## orthorhombic TiZr2Sr3O9 in Cmmm, +0.75% shear, axes [010] and [100]
PBEsol results
remark: doubtful: the cell may not be fully relaxed
electron effective mass: 0.64 m_e

## hexagonal ZnGeN2 in P-6m2
PBE+D3(BJ) results
remark: doubtful
density of states within about 0.2 eV of the Fermi level: 0.340 states/eV per atom

## wurtzite InSb in P6_3mc
PET-OMat-S (machine-learned potential) results
lowest optical phonon at the zone centre (negative if imaginary): 30.66 cm⁻¹

## orthorhombic VTa2C3 in Immm, (001) plane strained biaxially by +2.4%
PW91 results
volume: 10.9 Å³/atom

## tetragonal Ag2KPS4 in I-42m
PBE results
volume: 23.4 Å³/atom
experimental value: volume = 22.56 Å³/atom (diffraction)

## Sc2Cd3Sb4 in P-43m, at 1 GPa
HSE06 results
calculated band gap: 1.13 eV

## hexagonal GaAs in P6_3/mmc
LDA results
volume: 18.5 Å³/atom
experimental value: GaAs (F-43m): volume = 22.59 Å³/atom (diffraction)

## tetragonal Ga5PSb4 in P4/mmm, under an applied pressure of 6 GPa
LDA results
calculated band gap: 0.00 eV

## cubic TlCsF3 in Pm-3m
PBEsol results
density of states within about 0.2 eV of the Fermi level: 0.191 states/eV per atom

## trigonal AlGa2In3Sb6 in P3m1
PET-MAD-S 1.6 (machine-learned potential) results
shear modulus (Hill average): 25.10 GPa
Young's modulus (Hill average): 63.65 GPa
elastic constant C11: 81.52 GPa
elastic constant C12: 30.70 GPa
elastic constant C13: 22.98 GPa
elastic constant C33: 95.19 GPa

## tetragonal TaScO4 in P-4m2, same cell size and shape as YTaO4
WC results
calculated smallest direct gap: 2.632 eV

## rhombohedral Zr3CN in R3c, (10-10) plane strained biaxially by +2%
PET-OMAD-S (machine-learned potential) results
volume: 14.9 Å³/atom

## InAu7O4 in C2/m
HSE06 results
calculated smallest direct gap: 1.624 eV

## trigonal NbZrHfN3 in P-3m1
PBE results
density of states within about 0.4 eV of the Fermi level: 0.338 states/eV per atom

## rhombohedral Sb2Se2Te in R3m, (0001) plane strained biaxially by -1.5%
LAK results
calculated band gap: 0.36 eV

## trigonal CuAg2Co3 in P3m1
PET-OMat-S (machine-learned potential) results
volume: 13.5 Å³/atom